Simulation summary

At the DFT-LDA level, SbBN2 [P-3m1] (uniaxially strained by +4.5% along [0001], zero transverse strain) shows a hole conductivity effective mass (directional harmonic mean) of 0.560 m_e. At the PBE0@PBE level, cubic HgF2 (at 5 GPa) shows a calculated band gap of 3.7 eV. According to r2SCAN meta-GGA, mixed-valence perovskite CsAuBr3 has a cell volume per atom of 35 Å^3/atom. At the rVV10 level, SrCaTe2 [P4/mmm] shows a hole conductivity effective mass (directional harmonic mean) of 0.322 m_e, a G_VRH of 22.74 GPa, a VRH Young's modulus of 56.52 GPa, an elastic stiffness coefficient c11 of 65.24 GPa and an elastic stiffness coefficient c12 of 32.34 GPa. In experiments on unstrained La4Ti3O12 (R-3), the volume is 12.33 Å³/atom (diffraction). According to DFT (PBEsol), La4Ti3O12 [R-3] (ε_biax = -1.5% in the (0001) plane) has a cell volume per atom of 12 Å^3/atom. According to DFT-LDA, Fe2RhCoAl4 [P4/mmm] has a total magnetic moment per atom of 0.1 μB per atom. In the lab, HgTe (F-43m) at ambient pressure shows a volume of 33.50 Å³/atom (diffraction). According to rev-vdW-DF2, cinnabar-type HgTe (at 1 GPa) has a cell volume per atom of 31 Å^3/atom. According to PET-OMat-S (machine-learned potential), AlBNAs [R3m] has a cell volume per atom of 13 Å^3/atom. At the r2SCAN meta-GGA level, L12 Pt3In shows a Fermi-surface average of v_F of 4.101 10⁵ m/s, a G_VRH of 71.37 GPa, a VRH Young's modulus of 193.3 GPa, an elastic stiffness coefficient c11 of 288.7 GPa, an elastic stiffness coefficient c12 of 187.2 GPa and an elastic stiffness coefficient c44 of 89.66 GPa. According to PBE+D3(BJ), SnTi2MoS8 [P3m1] has a ΔE_f of -1.0 eV atom⁻¹. At the DFT (PBEsol) level, CSi3 [P3m1] (-1% biaxial strain in the (0001) plane) shows a cell volume per atom of 14 Å^3/atom. At the HSE06@PBE level, antifluorite Na2Te (+1.6% strain applied along the [111] axis) shows a calculated direct band gap of 2.672 eV. At the DFT (PBEsol) level, DyNi2Si2 [I4/mmm] (remark: doubtful) shows a D(E) averaged from about 0.2 eV below to about 0.2 eV above E_F of 1.509 states/eV per atom and a spin polarization near the Fermi level of -60.37 %. According to PET-OMat-S (machine-learned potential), CrMnBi2 [P-3m1] has a B_0 of 56 GPa. In experiments on CuGaSe2 (chalcopyrite, I-42d) at ambient pressure, a = 5.604, c = 11.089 Å and the density is 5.56 g/cm³. According to DFT (PBEsol), chalcopyrite CuGaSe2 [I-42d] (at 4 GPa) has a unit cell dimension a of 5.484 Å, a unit-cell edge length c of 10.89 Å, a density ρ of 5.904 g/cm³, an average distance from each atom to its closest neighbor of 2.356 Å, a minimum distance from Ga to its nearest neighbors of 2.396 Å and a maximum distance from Ga to its first-shell neighbors of 2.396 Å. According to optB86b-vdW, PbHfO2S [P4/mmm] (at 6 GPa) has a cell volume per atom of 17 Å^3/atom.